First-principles data

beta-MgMoO4 (C2/m)
functional: GAM
calculated largest energy gap near the Fermi level: 3.644 eV
calculated gap between the highest occupied and lowest unoccupied levels: 3.644 eV
experiment: optical gap = 4.97 eV (the energy at which the edge's Urbach tails converge, from 100 to 500 K, by optical absorption, on a single crystal)

LiAgMoO4 (I-4), (100) surface, 5.0 Å film
functional: PBEsol
surface formation energy: 0.28 J m-2

monoclinic CFSr (C2/m, No. 12), (0 1 0) facet, d_slab = 10.2 Å
functional: PBEsol
VBM depth below vacuum: 4.51 eV

tetragonal Al₃CuRu₂ (P4/mmm, No. 123), (1 0 1) facet, d_slab = 11.4 Å
functional: r2SCAN
DOS within ~0.2 eV of EF: 0.399 states/eV per atom

hexagonal TeZn (P6₄22, No. 181), Pd incorporated on the Zn sublattice (Pd_Zn), 1 out of 12
functional: r2SCAN
unit cell dimension a: 4.281 Å
lattice parameter c: 9.681 Å
⟨d⟩ from the doped site to its 4 NNs: 2.682 Å
change in average atomic volume: -0.772 %

orthorhombic Co₃Si (Cmcm, No. 63), (0 1 0) facet, d_slab = 11.0 Å
functional: BLYP
magnetic moment per atom: 0.80 μB/atom

monoclinic AgGa₂La₈ (C2/m, No. 12), (0 1 0) facet, d_slab = 7.7 Å
functional: PET-MAD-S 1.6 (machine-learned potential)
surface formation energy: 0.78 J m-2

V5Pd (Cmmm)
functional: SCAN
DOS within ~0.4 eV of EF: 0.978 states/eV per atom

monoclinic BeCu₂S₄Sn (C2, No. 5)
functional: r2SCAN
unit cell dimension a: 7.506 Å
unit cell dimension b: 10.44 Å
lattice parameter c: 5.306 Å
mass per unit volume: 4.329 g/cc
mean distance to the closest neighbouring atom: 2.208 Å
average bond length from Sn to its 4 closest atoms: 2.428 Å

HfPt₂ScSr, (100) slab, thickness ≈ 9 Å, Ni substituted for the outermost Pt
functional: HSE06
calculated energy gap: 0.00 eV

CaSc2Zn9 (C2/m), (100) surface, 4.3 Å film
functional: r2SCAN+D3(BJ)
DOS within ~0.2 eV of EF: 0.830 states/eV per atom

tetragonal Rh₃W₂Zn (P4/mmm, No. 123), (1 1 0) facet, d_slab = 3.9 Å
functional: PBEsol
DOS within ~0.2 eV of EF: 1.063 states/eV per atom

Zn10S2TeSe7 (P1), far pair
functional: GW (G0W0 from r2SCAN)
calculated largest energy gap near the Fermi level: 2.462 eV
calculated gap between the highest occupied and lowest unoccupied levels: 2.462 eV

trigonal Pt₅S₄Se₆ (P3̄m1, No. 164), neutral missing S atom (v_S) (site 2 of 2), 45-atom supercell, referenced to the pure elements
functional: rVV10
E_form: 1.85 eV

Mo3Al8 (C2/m), Fe substituting for Mo (12-fold site), 1 in 9
functional: PBEsol+DMFT
largest long-lived d-shell local moment in the paramagnetic state: 1.579 Bohr magnetons
largest equal-time local magnetic moment of any d shell: 2.064 Bohr magnetons

hexagonal BrLa₅Sb₃ (P6₃/mcm, No. 193), neutral missing Sb atom (v_Sb), 36-atom supercell, referenced to the pure elements
functional: optB88-vdW
remark: doubtful: it includes the strain energy of another functional's geometry
E_form: 4.06 eV